Task: estimate the r2SCAN+rVV10 result for DyAlCO (space group P63mc).
Answer: formation enthalpy -1.9 eV atom⁻¹

Q: What does r²SCAN give for ZrPtSn (space group F-43m)?
A: The formation enthalpy is -1.2 eV atom⁻¹.

Task: estimate the r²SCAN result for PdSc2 (space group #227).
Answer: formation enthalpy -0.7 eV atom⁻¹

Task: estimate the r²SCAN result for Cu8Ge (space group #139).
Answer: formation enthalpy 0.0 eV atom⁻¹

Experiment gives As2Se3 (P21/c) a formation enthalpy of -85.9 kJ/mol (at 298 K, by fluorine combustion calorimetry).
Task: estimate the HSE06+D3 result for As2Se3 (arsenic selenide) (space group #166).
Answer: formation enthalpy -0.1 eV atom⁻¹

Task: estimate the r2SCAN+rVV10 result for Ag2PdS (space group #63).
Answer: formation enthalpy -0.2 eV atom⁻¹

Q: What does r²SCAN give for Pt7Ba3B2 (space group #166)?
A: The formation enthalpy is -0.8 eV atom⁻¹.

Q: What does GGA-PBEsol give for Fe5Ga2Si (space group R-3m)?
A: The formation enthalpy is -0.2 eV atom⁻¹.

Q: What does r2SCAN0 give for MoLuO4 (space group #2)?
A: The formation enthalpy is -2.8 eV atom⁻¹.

Q: What does r²SCAN give for CsGdBeTe3 (space group Cmcm)?
A: The formation enthalpy is -1.2 eV atom⁻¹.

Q: What does r2SCAN+rVV10 give for stannite copper zinc germanium sulfide (space group #121)?
A: The formation enthalpy is -0.6 eV atom⁻¹.

Q: What does r²SCAN give for AgKO (space group #139)?
A: The formation enthalpy is -0.9 eV atom⁻¹.

Task: estimate the r2SCANh result for AgCu2SbS4 (space group I-42m).
Answer: formation enthalpy -0.3 eV atom⁻¹

Task: estimate the r2SCAN+rVV10 result for Cd4TeS3 (space group #31).
Answer: formation enthalpy -0.7 eV atom⁻¹

Q: What does r²SCAN give for K2NiF4-type MgRb2F4 (space group #139)?
A: The formation enthalpy is -3.4 eV atom⁻¹.

Task: estimate the r2SCAN+rVV10 result for HgAg2SiSe2S2 (space group #31).
Answer: formation enthalpy -0.3 eV atom⁻¹

Q: What does r²SCAN give for Sr2CN2Cl2 (space group #12)?
A: The formation enthalpy is -1.8 eV atom⁻¹.

Task: estimate the r²SCAN result for Hf5Sc (space group #189).
Answer: formation enthalpy 0.0 eV atom⁻¹

In the lab, LiNbO3 (R3c) shows a formation enthalpy of -1338 kJ/mol, or -2.774 eV/atom.
Q: What does HSE give for ferroelectric lithium niobate (space group #161)?
A: The formation enthalpy is -2.7 eV atom⁻¹.

Q: What does r²SCAN give for YAlSe3 (space group P21/c)?
A: The formation enthalpy is -1.6 eV atom⁻¹.

Task: estimate the r²SCAN result for Ca3Mg4Sn4 (space group Immm).
Answer: formation enthalpy -0.6 eV atom⁻¹

Q: What does r²SCAN give for ZnCu2SiTe2Se2 (space group #1)?
A: The formation enthalpy is -0.3 eV atom⁻¹.

Q: What does r²SCAN give for Pd5ThLi2 (space group #139)?
A: The formation enthalpy is -0.7 eV atom⁻¹.

Task: estimate the r²SCAN result for K3PS4 (potassium tetrathiophosphate) (space group #62).
Answer: formation enthalpy -1.2 eV atom⁻¹

Q: What does r²SCAN give for RuAs4 (space group #14)?
A: The formation enthalpy is -0.3 eV atom⁻¹.

Task: estimate the r²SCAN result for In2AgY (space group #123).
Answer: formation enthalpy -0.4 eV atom⁻¹

Q: What does HSE give for orthorhombic perovskite strontium stannate (space group #62)?
A: The formation enthalpy is -2.3 eV atom⁻¹.

Q: What does r²SCAN give for TaSnS2 (space group #194)?
A: The formation enthalpy is -0.9 eV atom⁻¹.

Task: estimate the rev-vdW-DF2 result for Pa2SrO6 (space group #164).
Answer: formation enthalpy -3.7 eV atom⁻¹

Q: What does r²SCAN give for CrAl6Ca4O16 (space group #82)?
A: The formation enthalpy is -3.1 eV atom⁻¹.

Task: estimate the r²SCAN result for Ga2Ta3Hf (space group #187).
Answer: formation enthalpy -0.3 eV atom⁻¹

Task: estimate the HSE result for LaN2 (space group P-1).
Answer: formation enthalpy -0.8 eV atom⁻¹